Simulation summary

crystal; space group; method; V/N [A^3/atom]; experiment
monoclinic Hf₄Lu₂O₁₁; C2/m; r2SCAN meta-GGA; 12; -
ThPuTe2; Fm-3m; r2SCAN meta-GGA; 28; -
ZrCo4Al; F-43m; r2SCAN meta-GGA; 13; -
Si(OH)4; I41/a; r²SCAN+rVV10; 9; -
cubic AmCaLi₂H₆; Fm3̄m; HSE06 hybrid DFT; 10; -
KAlF4; P2/c; r2SCAN meta-GGA; 14; KAlF4 (P4/mbm): volume 13.04 Å³/atom (diffraction)
orthorhombic Bi₂ZnBa₂; Ibam; r2SCAN meta-GGA; 38; volume 36.96 Å³/atom (200 K, diffraction)
orthorhombic CrFeCa₂O₅; Ima2; r²SCAN+U; 12; -